* rhombohedral ZrTiN2 (space group R-3m, #166), biaxially strained by -1% in the (0001) plane: PET-OMat-S (machine-learned potential) energy relative to the unstrained cell 2.749 meV/atom, mean in-plane stress, positive in tension -4.064 GPa
* Zn8S5Se3 (space group P3m1), +2% biaxial strain in the (0001) plane: HSE06@PBE computed band gap 2.5 eV
* TlSnF3 (space group Pm-3m), at 4.5 GPa: PBEsol volume 18 Å³/atom
* nickel (Ni): LDA volume 10 Å³/atom; vs expt.: volume = 10.94 Å³/atom (293 K, diffraction)
* hexagonal TiWGe (space group P-62m, #189), biaxially strained by +1% in the (11-20) plane: MS2 density of states within about 0.2 eV of the Fermi level 0.829 states/eV per atom
* titanium(IV) oxide-II, biaxially strained by +1% in the (010) plane: mBJ computed smallest direct gap 3.451 eV; vs expt.: unstrained TiO2 (anatase, I41/amd): smallest direct gap = 3.5 eV
* trigonal Sn3C2Ge (space group P3m1, #156): rev-vdW-DF2 density of states within about 0.4 eV of the Fermi level 0.205 states/eV per atom
* monoclinic Ge2STe (space group Pm, #6): LDA mean electron mass 0.26 m_e